DFT results

DFT (PBEsol) gives CuSe in Fm-3m a density of states within about 0.2 eV of the Fermi level of 0.492 states/eV per atom and a mean Fermi velocity of 8.578 10⁵ m/s. r2SCAN meta-GGA gives ZnSnO3 (zinc metastannate) in Pnma an energy relative to the P2/c structure of -117.7 meV/atom. DFT (PBE) gives ScGa2AlO6 in Cm (-1.5% biaxial strain in the (100) plane) a mean electron mass of 0.34 m_e. CHGNet 0.3.0 (machine-learned potential) gives Sr2TiN2F2 in I4/mmm (under an applied pressure of 10 GPa) a volume of 13.8 Å³/atom. EAM (force field) predicts that B2 cobalt aluminide in Pm-3m (ε_[111] = +3%, uniaxial) (remark: without LO-TO splitting) has a top optical phonon of 379 cm-1. DFT (PBE) gives Pb4CdSnTe6 in P-3m1 a hole mass (harmonic mean over directions) of 0.182 m_e, a shear modulus (Hill average) of 15.67 GPa, a Young's modulus (Hill average) of 41.58 GPa, an elastic constant C11 of 59.95 GPa and an elastic constant C12 of 29.94 GPa. PBE+D3(BJ) gives Bi2Sb2Se3Te3 in Cm (+1.12% shear, axes [001] and [010]) a mean distance to the nearest neighbour of 2.900 Å, a shortest distance from Bi to its first shell of neighbours of 2.914 Å and a longest distance from Bi to its first shell of neighbours of 3.159 Å. DFT (PBEsol) predicts that Ag2CO3 (silver(I) carbonate) in P21/m has a lattice constant a of 3.140 Å, a lattice constant b of 9.584 Å, a lattice constant c of 4.948 Å, a density of 6.180 g/cm³, a mean distance to the nearest neighbour of 1.587 Å and a β of the conventional cell of 95.71 °. In the lab, it shows a = 4.852, b = 9.553, c = 3.255 Å (diffraction structure refinement, on the paper's own axes) and a density of 6.08 g/cm³ (298 K). MACE-MPA-0 (machine-learned potential) gives HfSi7C8 in P3m1 a volume of 11.3 Å³/atom. GW (G₀W₀@PBE) predicts that Mo2SSe3 in P-6m2 (-1.5% biaxial strain in the (0001) plane) has a calculated smallest direct gap of 1.472 eV. r2SCAN meta-GGA gives ZrTi2VSi4 in Pmmm (under an applied pressure of 6 GPa) a volume of 14.3 Å³/atom. DFT-LDA gives Ge4S2TeSe in Pm (remark: doubtful: it includes the strain energy of another functional's geometry) an energy of formation of -0.18 eV/atom. r2SCAN meta-GGA predicts that CaMnO2 in I41/amd (remark: doubtful: it includes the strain energy of another functional's geometry) has an energy of formation of -2.53 eV/atom. DFT (PBEsol) gives inverse Heusler Mn2CoAl in F-43m (ε_biax = +0.8% in the (001) plane) (remark: doubtful) a density of 7.166 g/cm³, a mean distance to the nearest neighbour of 2.452 Å, a shortest distance from Mn to its first shell of neighbours of 2.452 Å, a longest distance from Mn to its first shell of neighbours of 2.452 Å and a strain normal to the (001) plane of -0.734 %. DFT-LDA predicts that Ge3Sn in P3m1 (remark: without LO-TO splitting) has a top optical phonon of 276 cm-1. optB88-vdW gives AgAl5Se8 in F-43m (remark: doubtful: it includes the strain energy of another functional's geometry) an energy of formation of -0.81 eV/atom. PET-OMat-S (machine-learned potential) predicts that Hf2VN3 in I4/mmm has an energy of formation of -1.55 eV/atom. DFT (PBEsol) predicts that ScInAlN3 in Cm ((001) in-plane biaxial strain of -3.6%, no out-of-plane cell relaxation) has a mean distance to the nearest neighbour of 1.951 Å, a shortest distance from N to its first shell of neighbours of 1.850 Å and a longest distance from N to its first shell of neighbours of 2.128 Å. DFT (PBEsol) predicts that MgZnGe2O6 in R3 has a calculated smallest direct gap of 2.762 eV. rigid-ion Morse (force field) gives SnGeO4 in Cmmm (at 2.5 GPa) a lowest optical phonon at the zone centre (negative if imaginary) of 172.2 cm⁻¹. r2SCAN meta-GGA predicts that Pb2AlBiO6 in Fm-3m (under an applied pressure of 8 GPa) (remark: doubtful) has a hole mass (harmonic mean over directions) of 0.603 m_e. DFT (PBE) gives SnGeSiN4 in Pm (+1.8% shear strain between [010] and [001]) an energy relative to the unstrained cell of 0.627 meV/atom and a shear stress of 0.839 GPa. DFT (PBE) predicts that Mg2PbSbBr3 in P4/mmm has a volume of 31.3 Å³/atom. HSE06@PBE gives CdHgZnS3 in Imm2 (+6.75% shear, axes [001] and [100]) a calculated smallest direct gap of 1.678 eV. optB88-vdW gives WSSe in P-3m1 (ε_[1-100] = +2.4%, uniaxial) a lowest optical phonon at the zone centre (negative if imaginary) of 21.34 cm⁻¹. DFT (PBEsol) gives Fe7Pd in Cmmm (ε_[100] = +2%, uniaxial) a density of states within about 0.2 eV of the Fermi level of 0.936 states/eV per atom, a spin polarisation near the Fermi level of -5.38 % and a largest spin moment on one atom of 2.702 μB. DFT (PBEsol) predicts that CoNiTe2 in P-3m1 (ε_[0001] = -1%, uniaxial) has a volume of 17.6 Å³/atom. r²SCAN+rVV10 gives LiTaO3 (lithium tantalate) in Cmcm (remark: doubtful: it includes the strain energy of another functional's geometry) an energy of formation of -2.78 eV/atom. When LiTaO3 (hexagonal, R3c) is measured, the formation enthalpy is -1419.2 kJ/mol (298 K). DFT (PBE) gives calcite-type ScBO3 in R-3c a volume of 10.3 Å³/atom. Experiment gives ScBO3 (R-3c) a volume of 9.93 Å³/atom (diffraction). PET-OMat-S (machine-learned potential) gives ZrMn6Al3As3 in P-6m2 (+3% biaxial strain in the (0001) plane) a volume of 14.9 Å³/atom. DFT (PBEsol) gives ilmenite-type sodium niobium oxide in R-3 a calculated smallest direct gap of 4.108 eV. Experiment gives NaNbO3 (Pbcm) a smallest direct gap of 4.45 eV (295 K, spectroscopic ellipsometry). DFT (PBEsol) gives CsKTe in F-43m a calculated band gap of 1.90 eV.